With DFT (PBEsol), we obtain for the SnGeSi(001) surface in C2/m, #12 (10.7 Å layer with hydrogen surface passivation) a calculated band gap Eg of 0.18 eV. With PBE0@PBE, we obtain for a two-dimensional crystal of HfZrS₂Se₂ in P2/m, #10 (2-layer) a calculated band gap Eg of 1.99 eV. Calculations on TiCl4 in P2/c with HSE06 hybrid DFT yield a calculated band gap Eg of 3.69 eV. Calculations on the MgO₂(112̄0) surface in R3̄m, #166 (4.8 Å thick layer) with r2SCAN meta-GGA yield a calculated band gap Eg of 2.52 eV. When MgO2 (Pa-3) is measured, the optical gap is 4.41 eV (nanostructure, UV-Vis absorption). Calculations on In₂GaAs₃ in P3m1, #156 with HSE06 hybrid DFT yield a calculated band gap Eg of 0.41 eV. With r2SCAN meta-GGA, we obtain for FeCoPtNi in Pm, #6 a calculated band gap Eg of 0.00 eV. With HSE06@PBE, we obtain for InGa₂Al₃As₂P₄ in P1, #1 a calculated band gap Eg of 2.06 eV. With r²SCAN+rVV10, we obtain for Al₃In₃Ga₂P₆As₂ in P1, #1 a calculated band gap Eg of 1.46 eV. With HSE06 hybrid DFT, we obtain for NaBiZr₂O₆ in C2/m, #12 a calculated band gap Eg of 4.36 eV. With HSE06@PBE, we obtain for SnCd₂F₆ in I4/mmm, #139 a calculated band gap Eg of 2.75 eV. Calculations on a two-dimensional crystal of HfZrS₄ in C2/m, #12 (2-layer) with optB88-vdW yield a calculated band gap Eg of 1.13 eV. With DFT-LDA, we obtain for a two-dimensional crystal of LaYO₂I₂ in Imma, #74 (2-layer) a calculated band gap Eg of 3.42 eV.